Computed values

At the GGA-PBEsol level, monoclinic ZnCaBaSe3 (Cm) shows an atomic volume of 27.4 A^3/atom.
According to DFT-LDA, orthorhombic HgBrI (Cmc21) has an atomic volume of 32.0 A^3/atom.
At the GGA-PBEsol level, rhombohedral Zn4Cd2MgTe7 (R3m) shows an atomic volume of 30.4 A^3/atom.
At the PET-OMat-S (machine-learned potential) level, tetragonal Al2CoIr2FeZr2 (P-4m2) shows an atomic volume of 15.1 A^3/atom.
At the GGA-PBEsol level, tetragonal RuCaC (P4/nmm) (at p = 1.5 GPa) shows an atomic volume of 18.0 A^3/atom.
According to MACE-MPA-0 (machine-learned potential), rhombohedral FeTi3Hf2 (R-3m) has an atomic volume of 17.1 A^3/atom.
According to BEEF-vdW, monoclinic Ge6Se5Te (C2/m) (-0.5% [010] uniaxial strain) has an atomic volume of 25.2 A^3/atom.
According to GGA-PBEsol, GeSi6C7 (Imm2) has an atomic volume of 10.6 A^3/atom.
At the rev-vdW-DF2 level, ZrTeS4 (P2/m) shows an atomic volume of 23.6 A^3/atom.
At the DFT-LDA level, triclinic GaHgCl4 (P-1) (-1.2% [100] uniaxial strain) shows an atomic volume of 23.6 A^3/atom.
At the MACE-MPA-0 (machine-learned potential) level, GaAlS2 (I4/mcm) shows an atomic volume of 21.1 A^3/atom.
According to PET-OMat-S (machine-learned potential), AgGe2As3 (Cc) has an atomic volume of 25.0 A^3/atom.
According to EAM (force field), Fe4CoPd2Ni (I4/mmm) (+1.2% biaxial strain in the (001) plane) has an atomic volume of 12.5 A^3/atom.
At the GFN1-xTB (tight binding) level, monoclinic Ni2PtCoSi4 (Pm) (-1% [100] uniaxial strain) (remark: doubtful: it relaxed to a cell whose proportions differ from the given one's by over 8%) shows an atomic volume of 13.9 A^3/atom.
According to HSE, tetragonal TaCs2OBr5 (I4mm) (at p = 6 GPa) has an atomic volume of 27.3 A^3/atom.
At the optB88-vdW level, 1T-NbTe2 (P-3m1) (-2.4% [11-20] uniaxial strain) shows an atomic volume of 28.3 A^3/atom. When unstrained NbTe2 (C2/m) is measured, the volume is 26.20 Å³/atom (diffraction).
According to r2SCAN+rVV10, tetragonal Ni3Pt4Ru (I4/mmm) has an atomic volume of 13.3 A^3/atom.
According to GGA-PBEsol, Sc2InAgSe4 (P2/m) has an atomic volume of 22.6 A^3/atom.
According to r²SCAN, tetragonal Al5Cu3Pt2 (P4/mmm) (+2.4% [110] uniaxial strain) has an atomic volume of 13.7 A^3/atom.
According to PET-OMat-S (machine-learned potential), trigonal ZrHfSbAs (P3m1) has an atomic volume of 22.3 A^3/atom.
According to rVV10, C4H12Br6O4Ta2 (P-1) (at 1.5 GPa) has an atomic volume of 13.5 A^3/atom. Measurements on C4H12Br6O4Ta2 (P-1) at ambient pressure find a volume of 14.38 Å³/atom (100 K, diffraction).
At the GGA-PBEsol level, tetragonal MnN (I4/mmm) shows an atomic volume of 8.5 A^3/atom.
At the r²SCAN level, tetragonal SnNiAu2 (P4/nmm) shows an atomic volume of 16.7 A^3/atom.
According to PET-OMat-S+D3(BJ) (machine-learned potential), monoclinic CdN3 (P21/c) (remark: doubtful: it relaxed to a cell whose proportions differ from the given one's by over 8%) has an atomic volume of 15.0 A^3/atom.
According to r²SCAN, orthorhombic Sn3Pd (Cmce) (under biaxial strain of -1% in the (001) plane) has an atomic volume of 22.7 A^3/atom. In experiments on unstrained Sn3Pd (Cmce), the volume is 22.60 Å³/atom (diffraction).
According to PET-MAD-S 1.6 (machine-learned potential), trigonal Nb5W4 (P-3m1) has an atomic volume of 17.2 A^3/atom.
According to GGA-PBEsol, Zn2SeS (Pmc21) has an atomic volume of 20.8 A^3/atom.
According to r²SCAN, Cu2MgSnSTe3 (Cm) has an atomic volume of 27.3 A^3/atom.
According to HSE, Mg2Al (P21/m) has an atomic volume of 20.8 A^3/atom.
According to GGA-PBEsol, monoclinic Pt7Mn3 (C2/m) (-2% [010] uniaxial strain) has an atomic volume of 14.4 A^3/atom.
According to GGA-PBEsol, orthorhombic KAsTi2O6 (Amm2) (at p = 6 GPa) has an atomic volume of 11.5 A^3/atom.
According to GGA-PBEsol, rhombohedral Rh3CoCa2 (R-3m) has an atomic volume of 16.7 A^3/atom.